Computed values

tetragonal Cu$_{6}$InSn (P4/nmm, no. 129), SL with (m, n) = (2, 2) / r2SCAN / atomic volume 13.9 A^3/atom
ZrSeTe (P-3m1) / r²SCAN+D3(BJ) / mean density of states in a window of roughly ±0.4 eV centred on E$_{F}$ 0.190 states/eV per atom
MgSnO3 (Cmcm) / revM11 / computed E$_{g}$ 9.58 eV; vs lab value: MgSnO3 (phase not stated): optical gap 3.38 eV (film, direct allowed, spray-deposited from 1:1 Mg:Sn solution, annealed at 500 C, Tauc plot)
tetragonal Ba$_{4}$CuAuAs$_{2}$ (P4/mmm, no. 123), SL with (m, n) = (1, 1) / AM05 / harmonic mean of the directional hole effective masses 0.189 m_0
hexagonal Ba$_{2}$Cu$_{2}$BiAs (P$\bar{6}$m2, no. 187), SL with (m, n) = (1, 1) / HSE03 / computed E$_{g}$ 0.00 eV
orthorhombic WO$_{2}$ (Pnma, no. 62) / PBEsol / atomic volume 11.9 A^3/atom; vs lab value: WO2 (P21/c): volume 11.09 Å³/atom (diffraction)
hexagonal NaBC (P6$_{3}$/mmc, no. 194) / mBJ (remark: doubtful) / harmonic mean of the directional hole effective masses 0.515 m_0
rhombohedral PbSnSe$_{2}$ (R3m, no. 160) / PBEsol (remark: doubtful: the gap is so narrow that the bands may be inverted) / m$_{e}$* 0.23 m_0
monoclinic Ag$_{2}$SnAsP (P2/c, no. 13), SL with (m, n) = (2, 2) / PBEsol (remark: doubtful: the k-mesh, or the interpolation on it, may be too coarse) / mean density of states in a window of roughly ±0.4 eV centred on E$_{F}$ 0.392 states/eV per atom
MnNi2Pd2Cu3 (P4mm), 1 + 1 superlattice / PBEsol / net spin moment 0.48 Bohr magnetons per atom
Sc2SbS (R-3m) / vdW-DF2 (remark: doubtful: it includes the strain energy of another functional's geometry) / E$_{form}$ -1.37 eV per atom
orthorhombic PtAuAl (Cmme, no. 67), SL with (m, n) = (2, 2) / HSE06 / atomic volume 15.5 A^3/atom
monoclinic Ba$_{2}$ZrPbO$_{6}$ (C2/m, no. 12) / r2SCAN / m$_{e}$* 0.37 m_0
sphalerite (ZnS) / HSE06 / atomic volume 20.0 A^3/atom; vs lab value: volume 19.09 Å³/atom (diffraction)
monoclinic Cd$_{2}$ZnHgS$_{4}$ (Pc, no. 7), SL with (m, n) = (2, 2) / r2SCAN / E$_{form}$ -0.68 eV per atom
hexagonal La2O3 (P-3m1) / TPSS (remark: doubtful: it includes the strain energy of another functional's geometry) / E$_{form}$ -3.47 eV per atom; vs lab value: formation enthalpy -1793.7 kJ/mol (A-type, 298 K)